compound & symmetry & system & method & remark & result & measured \\
\hline
CsCl-type TiCo & - & - & DFT (PBE) & - & D$_{calc}$ 6.697 g/cm^3; ⟨d$_{NN}$⟩ 2.581 Å; cell parameter a 2.981 Å; Ti-site bond length averaged over the 8 nearest neighbours 2.581 Å & a = 2.986 Å (powder, X-ray diffraction) \\
vacancy-ordered double perovskite cesium hexaiodoplatinate & - & +2.4% isotropic strain within the (001) plane & r2SCAN meta-GGA & - & D$_{calc}$ 5.133 g/cm^3; ⟨d$_{NN}$⟩ 3.012 Å; d$_{min}$(Cs–first shell) 4.096 Å; longest Cs bond length in the first coordination shell 4.190 Å; strain perpendicular to the (001) plane -2.560 % & - \\
scandium tantalate & Cmmm & (100) biaxial strain, ε$_{∥}$ = -3%, ε$_{⊥}$ = 0 & DFT (PBEsol) & - & lowest zone-centre optic mode frequency (negative when imaginary) 58.17 1/cm; average high-frequency dielectric constant 5.386 & - \\
cobalt nickel silicide Co$_{3}$Ni$_{2}$Si$_{10}$ & I4/mmm & -0.8% isotropic strain within the (110) plane & MACE-MPA-0 (machine-learned potential) & - & elastic strain energy 0.987 meV per atom; average in-plane stress (σ$_{xx}$ + σ$_{yy}$)/2 (tensile > 0) -1.520 GPa & - \\
Cu2SeTe & P-6m2 & - & DFT-LDA & - & lowest zone-centre optic mode frequency (negative when imaginary) 96.67 1/cm & - \\
HfTiO4 & P-4m2 & - & DFT (PBE) & without LO-TO splitting & highest phonon wavenumber at q = 0 (without LO–TO splitting) 680 1/cm & - \\
intermetallic TiTaRuAl & F$\bar{4}$3m & at 2 GPa & DFT (PBE) & - & calculated band gap E$_{g}$ 0.0 eV & - \\
SnSSe & P3m1 & - & PBE0 & - & calculated band gap E$_{g}$ 1.9 eV & SnSSe (alloy, P-3m1): band gap = 1.59 eV (nanostructure, diffuse reflectance) \\
intermetallic NbMnFe$_{4}$ & P$\bar{6}$m2 & (0001) biaxial strain, ε$_{∥}$ = +3%, ε$_{⊥}$ = 0 & DFT (PBE) & - & total magnetic moment per atom 1.8 Bohr magnetons per atom & - \\
ω-titanium & - & - & DFT-LDA & - & D$_{calc}$ 5.032 g/cm^3; ⟨d$_{NN}$⟩ 2.634 Å; cell parameter a 4.445 Å; c-axis lattice parameter 2.769 Å; average distance from the Ti site to the atoms in its nearest-neighbour shell 2.833 Å & a = 4.625, c = 2.813 Å (ω, hP2, metastable, decompressed); Ti (α, hcp, P63/mmc): density = 4.51 g/cm³ (293 K) \\
MoSiC$_{2}$ & P6$_{3}$mc & - & DFT (PBE) & - & lowest zone-centre optic mode frequency (negative when imaginary) 79.43 1/cm & - \\
lithium barium gallium phosphide LiBaGaP$_{2}$ & I$\bar{4}$m2 & -1% [001] uniaxial strain & DFT (PBEsol) & - & V/N 21 Å3/atom & - \\
ZrPCl & P3m1 & (0001) biaxial strain, ε$_{∥}$ = +2.4%, ε$_{⊥}$ = 0 & GW (G0W0 from PBE) & - & calculated band gap E$_{g}$ 2.6 eV & - \\
ordered Ge$_{0.5}$Si$_{0.5}$O$_{2}$ & Cmmm & +2.4% [001] uniaxial strain & DFT (PBEsol) & - & lowest zone-centre optic mode frequency (negative when imaginary) 190.3 1/cm; average high-frequency dielectric constant 3.960 & - \\
Zn2PBr & R3m & - & PET-MAD-S 1.6+D3(BJ) (machine-learned potential) & - & C$_{44}$ 10.94 GPa; ν$_{VRH}$ 0.279 & - \\
germanium(IV) nitride & P31c & (0001) biaxial strain, ε$_{∥}$ = +1%, ε$_{⊥}$ = 0 & DFT-LDA & - & lowest zone-centre optic mode frequency (negative when imaginary) 115.3 1/cm; average high-frequency dielectric constant 5.129 & - \\
CoNi3GeSi3 & Pm & +1.2% biaxial strain in the (001) plane & MACE-MPA-0 (machine-learned potential) & - & V/N 12 Å3/atom & - \\
ordered Ni$_{2}$Hf$_{0.5}$Zr$_{0.5}$Si$_{2}$ & Cmmm & - & DFT (PBEsol) & - & longest Zr bond length in the first coordination shell 3.041 Å & - \\
zirconium tantalum carbide ZrTaC$_{2}$ & R$\bar{3}$m & - & DFT (PBEsol) & - & DOS near E$_{F}$ (about ±0.2 eV) 0.284 states/eV per atom; average Fermi velocity 7.186 10⁵ m/s & - \\
ordered AlP$_{0.5}$Sb$_{0.5}$ & R3m & with the lattice vectors of Al$_{2}$PAs & DFT (PBE) & without LO-TO splitting & highest phonon wavenumber at q = 0 (without LO–TO splitting) 475 1/cm & - \\
CdRuPBi & R3m & - & DFT-LDA & doubtful: it includes the strain energy of another functional's geometry & E$_{f}$ 0.1 eV per atom & - \\
intermetallic MoPt$_{9}$ & P$\bar{6}$m2 & - & r2SCAN meta-GGA & - & D$_{calc}$ 20.00 g/cm^3; ⟨d$_{NN}$⟩ 2.740 Å; cell parameter a 2.759 Å; c-axis lattice parameter 23.32 Å; Pt-site bond length averaged over the 12 nearest neighbours 2.799 Å & - \\
spinel nickel chromite & Fd$\bar{3}$m & +1.5% isotropic strain within the (001) plane & r2SCAN meta-GGA & - & V/N 10 Å3/atom & unstrained NiCr2O4 (Fd-3m): volume = 10.24 Å³/atom (302 K, diffraction) \\
ordered Al$_{0.5}$Ga$_{0.5}$ & P4/mmm & - & DFT (PBE) & without LO-TO splitting & highest phonon wavenumber at q = 0 (without LO–TO splitting) 235 1/cm & - \\